Q: What does AM05 give for scheelite-type yttrium orthovanadate ((100) biaxial strain, ε = -2%)?
A: The computed direct gap E<sub>g</sub>,dir is 2.745 eV.
As measured, unstrained YVO4 (zircon, I41/amd) has a band gap of 3.8 eV (single crystal, optical absorption and reflectance).

Task: estimate the r2SCAN+D3(BJ)-ATM result for triclinic Cd<sub>2</sub>SiGePAs<sub>3</sub> (P1).
Answer: computed direct gap E<sub>g</sub>,dir 0.954 eV

Q: What does r2SCAN give for rhombohedral Li<sub>3</sub>MoO<sub>3</sub>F<sub>3</sub> (R3) ((0001) biaxial strain, ε<sub>∥</sub> = +2%, ε<sub>⊥</sub> = 0)?
A: The computed direct gap E<sub>g</sub>,dir is 4.571 eV.

Task: estimate the r2SCAN+D3(BJ) result for tetragonal NaCdPO<sub>4</sub> (sodium cadmium phosphate) (I-4) ((100) biaxial strain, ε = +1.5%).
Answer: computed direct gap E<sub>g</sub>,dir 4.160 eV